Calculated properties

According to DD-r2SCANH, SrMg2Sb2O8 (space group R-3) (on the lattice of SrMg2P2O8) has a computed band gap of 5.48 eV.

According to DFT (r2SCAN), hexagonal Mg4IrRhSn2 (space group P-6m2, #187) has a V/N of 19.2 Å3/atom.

According to hybrid DFT (HSE06), monoclinic PbMg4TeS2Se2 (space group Cm, #8) (remark: doubtful: it includes the strain energy of another functional's geometry) has an E_mix (ref. PbMg4S3Se2 and PbMg4Te3Se2, both C2/m) of 4.680 meV/atom.

According to DFT (PBEsol), tetragonal Pd3FeAg2 (space group P4/mmm, #123) (remark: doubtful: it relaxed to a cell whose proportions differ from the given one's by over 8%) has an aggregate shear-wave velocity V_S of 2.219 km/s and a Debye temperature Θ_D from the average sound velocity of 302.7 K.

According to DD-RSH-CAM, triclinic InGa3S4Te2 (space group P1, #1) has a computed band gap of 2.81 eV.

At the TASK level, hexagonal BN (space group P-6m2, #187) (uniaxially strained by -1.5% along [1-100]) shows a computed band gap of 5.91 eV. When unstrained BN (P-6m2) is measured, the optical gap is 6.04 eV (deep-UV cryogenic micro-photoluminescence of the exciton).

At the DFT-LDA level, tetragonal ScRhGa5 (space group P4/mmm, #123) shows a formation energy from the elements of -0.60 eV atom⁻¹.

According to HISS, Ti4Ru (space group R-3m) has a bulk modulus B of 168 GPa.

At the PET-OMAD-S (machine-learned potential) level, trigonal Cu2Al3 (space group P-3m1, #164) shows a formation energy from the elements of -0.17 eV atom⁻¹.

At the DFT (PBEsol) level, tetragonal Nb2Rh (space group I4/mcm, #140) (remark: without LO-TO splitting) shows a highest-frequency Γ mode without LO–TO splitting of 316 cm-1.

At the MACE-MPA-0 (machine-learned potential) level, monoclinic Y4HfZrZn6 (space group C2/m, #12) shows a V/N of 21.1 Å3/atom.

At the PET-OMat-S+D3(BJ) (machine-learned potential) level, monoclinic BiSb3Se4Te2 (space group Pm, #6) shows a bulk modulus B of 36 GPa.

According to hybrid DFT (HSE06), tetragonal SrTiPt2Sn (space group I-4m2, #119) has a bulk modulus B of 111 GPa.

According to DFT (PBEsol), hexagonal Ba2Ru (space group P6_3mc, #186) has a formation energy from the elements of 0.53 eV atom⁻¹.

At the OFR2 level, tetragonal CaAgAs (space group I4/mmm, #139) shows a DOS within ~0.2 eV of E_F of 0.427 states/eV per atom.

At the PET-OMAD-S (machine-learned potential) level, rhombohedral Ba2CuO2Br (space group R-3m, #166) shows a V/N of 25.5 Å3/atom. Experiment gives Ba2CuO2Br (R-3m) a volume of 25.94 Å³/atom (diffraction).

According to PET-OMat-S (machine-learned potential), tetragonal WMn2Pt (space group P4/mmm, #123) (uniaxially strained by +1.6% along [110]) has a strain-induced change in total energy of 1.562 meV/atom and a uniaxial stress (tension positive) of 2.412 GPa.

According to r2SCAN+SOC, monoclinic La2CoRh2Ni (space group C2/m, #12) (uniaxially strained by -0.8% along [010]) has a DOS within ~0.2 eV of E_F of 0.721 states/eV per atom.

At the hybrid DFT (HSE06) level, hexagonal Mg3Pt2CuGa3 (space group P-62m, #189) (remark: doubtful) shows a DOS within ~0.2 eV of E_F of 0.337 states/eV per atom.

At the r2SCAN50 level, BSi2P (space group I-42d) (+2.4% uniaxial strain along [100], other dimensions held) shows a computed band gap of 2.87 eV.

According to DFT (PBEsol), orthorhombic Ga2AlN2P (space group Imm2, #44) ((001) biaxial strain, ε_∥ = +2.4%, ε_⊥ = 0) has a strain-induced change in total energy of 13.70 meV/atom and a mean in-plane stress (negative in compression) of 6.797 GPa.

According to DFT (PBEsol), Ge3SSe2 (space group C2/c) (remark: without LO-TO splitting) has a highest-frequency Γ mode without LO–TO splitting of 190 cm-1.

According to DFT (r2SCAN), trigonal Hf2N2S (space group P-3m1, #164) has a computed minimum direct band gap of 2.316 eV.

At the r2SCAN+D3(BJ) level, orthorhombic ScGaTe3 (space group Cmc2_1, #36) shows a ρ_calc of 5.316 g/cm^3, a mean nearest-neighbour (NN) spacing of 2.666 Å, a lattice parameter a of 4.138 Å, a b of 21.88 Å, a c-axis lattice parameter of 6.864 Å and a ⟨d⟩ from the Ga site to its 4 NNs of 2.631 Å.